{"formula": "AuAg2In", "sg": "P-3m1", "xc": "PBEsol", "polycrystalline shear modulus in the Voigt-Reuss-Hill approximation [GPa]": 23.08, "Hill Young's modulus EH [GPa]": 64.43, "elastic stiffness coefficient c11 [GPa]": 125.3, "elastic stiffness coefficient c12 [GPa]": 90.42, "elastic stiffness coefficient c13 [GPa]": 85.25, "elastic stiffness coefficient c33 [GPa]": 160.1}
{"formula": "BAlN₂", "sg": "R3m, no. 160", "xc": "PBEsol", "Debye characteristic temperature from elastic data [K]": 1070}
{"formula": "CsCl-type TiOs", "xc": "PBEsol", "V/N [Å^3/atom]": 14.3, "experiment": "volume 14.61 Å³/atom (diffraction)"}
{"formula": "KLaO₂", "sg": "R3̄m, no. 166", "xc": "rSCAN", "calculated energy gap [eV]": 4.24}
{"formula": "tetragonal rutile tin dioxide", "xc": "PBE", "calculated minimum direct energy gap [eV]": 0.988, "experiment": "band gap 3.6 eV (bulk)"}
{"formula": "Sc2InAlN4", "sg": "R3m", "xc": "PBEsol", "electron band mass [m_e]": 0.43}
{"formula": "NbAl", "sg": "P3̄m1, no. 164", "xc": "PBE", "DOS near EF (about ±0.2 eV) [states/eV per atom]": 0.713, "Fermi-surface average of vF [10⁵ m/s]": 3.907}
{"formula": "antifluorite potassium selenide", "sg": "Fm3̄m, no. 225", "case": "under 1 GPa", "xc": "mBJ", "calculated energy gap [eV]": 4.61}
{"formula": "HfTi₂N₃", "sg": "I4/mmm, no. 139", "xc": "PET-OMat-S (machine-learned potential)", "polycrystalline shear modulus in the Voigt-Reuss-Hill approximation [GPa]": 147.5, "Hill Young's modulus EH [GPa]": 371.4, "elastic stiffness coefficient c11 [GPa]": 464.6, "elastic stiffness coefficient c12 [GPa]": 198.4, "elastic stiffness coefficient c13 [GPa]": 125.3, "elastic stiffness coefficient c33 [GPa]": 489.0}
{"formula": "GaBAs₂", "sg": "P4̄m2, no. 115", "case": "ε_[110] = -1.2%, uniaxial", "xc": "PBEsol", "average lateral strain [%]": 0.415}
{"formula": "ScAgSe2", "sg": "P-3m1", "case": "+0.75% biaxial strain in the (0001) plane", "xc": "AM05", "reciprocal of the direction-averaged inverse hole effective mass [m_e]": 0.242, "strain energy per atom [meV per atom]": 0.866, "⟨σ∥⟩ (tension positive) [GPa]": 0.855}
{"formula": "ordered Na₀.₂₅Li₀.₇₅I", "sg": "Pm3̄m, no. 221", "xc": "rSCAN", "remark": "doubtful", "reciprocal of the direction-averaged inverse hole effective mass [m_e]": 0.747}
{"formula": "SrSn₂Si₂", "sg": "P3̄m1, no. 164", "case": "at the lattice parameters of SrAl₂Si₂", "xc": "PBEsol", "DOS near EF (about ±0.2 eV) [states/eV per atom]": 0.412, "directionally averaged bare plasma frequency [eV]": 4.962, "ab-plane unscreened plasma frequency [eV]": 4.694, "c-axis Drude plasma frequency [eV]": 5.458, "direction-averaged ρλ [10⁻¹⁶ Ω m²]": 16.05, "resistivity–mean free path product in the basal plane [10⁻¹⁶ Ω m²]": 18.85}
{"formula": "PtCu3", "sg": "P-6m2", "xc": "RPBE", "DOS near EF (about ±0.2 eV) [states/eV per atom]": 0.356, "Fermi-surface average of vF [10⁵ m/s]": 8.427}
{"formula": "hcp Mg", "sg": "P63/mmc", "case": "+1.5% biaxial strain in the (0001) plane, other dimensions held", "xc": "PBEsol", "room-temperature resistivity [uOhm cm]": 4.1, "experiment": "unstrained Mg (P63/mmc): resistivity 4.39 μΩ cm (polycrystal, 293 K, handbook value)"}
{"formula": "zinc-blende ZnTe", "xc": "PBEsol+D3(BJ)", "calculated minimum direct energy gap [eV]": 1.445, "experiment": "band gap 2.26 eV (298 K)"}
{"formula": "β-tin", "xc": "PBE+D3(BJ)", "resistivity–mean free path product in the basal plane [10⁻¹⁶ Ω m²]": 7.841, "(ρλ)_c [10⁻¹⁶ Ω m²]": 9.376}
{"formula": "rock-salt zirconium nitride", "sg": "Fm3̄m, no. 225", "xc": "CHGNet 0.3.0 (machine-learned potential)", "remark": "without LO-TO splitting", "highest-frequency Γ mode without LO–TO splitting [cm^-1]": 248}
{"formula": "hexagonal close-packed lithium", "xc": "PBEsol", "phonon-limited basal-plane resistivity at 300 K [uOhm cm]": 9.962, "phonon resistivity ρph parallel to c at T = 300 K [uOhm cm]": 10.04, "electron-phonon coupling constant λ": 0.365, "electron MFP at 300 K [nm]": 10.37, "experiment": "Li (Im-3m): resistivity 8.55 μΩ cm (DC); Li (bcc, Im-3m): resistivity 9.32 μΩ cm (295 K, residual resistivity subtracted); Li (phase not stated): electron–phonon coupling constant 0.25 (point-contact (transport-like) lambda, free-electron model, point-contact spectroscopy)"}
{"formula": "C15 SrIr₂", "xc": "PBEsol", "DOS near EF (about ±0.2 eV) [states/eV per atom]": 1.017, "polycrystalline shear modulus in the Voigt-Reuss-Hill approximation [GPa]": 58.26, "Hill Young's modulus EH [GPa]": 156.7, "elastic stiffness coefficient c11 [GPa]": 234.2, "elastic stiffness coefficient c12 [GPa]": 135.0, "elastic stiffness coefficient c44 [GPa]": 64.86}
{"formula": "La₂Bi", "sg": "I4/mmm, no. 139", "xc": "SevenNet-0 (machine-learned potential)", "E_form [eV per atom]": -0.76}
{"formula": "RbO₃Br", "sg": "R3m, no. 160", "xc": "LDA", "V/N [Å^3/atom]": 16.0}
{"formula": "TaWTi2", "sg": "Fm-3m", "xc": "PET-MAD-S 1.6 (machine-learned potential)", "remark": "without LO-TO splitting", "highest-frequency Γ mode without LO–TO splitting [cm^-1]": 234}
{"formula": "Ti3AlC", "sg": "Pm-3m", "case": "-1.5% biaxial strain in the (001) plane", "xc": "PBEsol", "DOS near EF (about ±0.2 eV) [states/eV per atom]": 0.576, "directionally averaged bare plasma frequency [eV]": 3.162, "ab-plane unscreened plasma frequency [eV]": 3.065, "c-axis Drude plasma frequency [eV]": 3.348, "direction-averaged ρλ [10⁻¹⁶ Ω m²]": 15.70, "resistivity–mean free path product in the basal plane [10⁻¹⁶ Ω m²]": 16.60}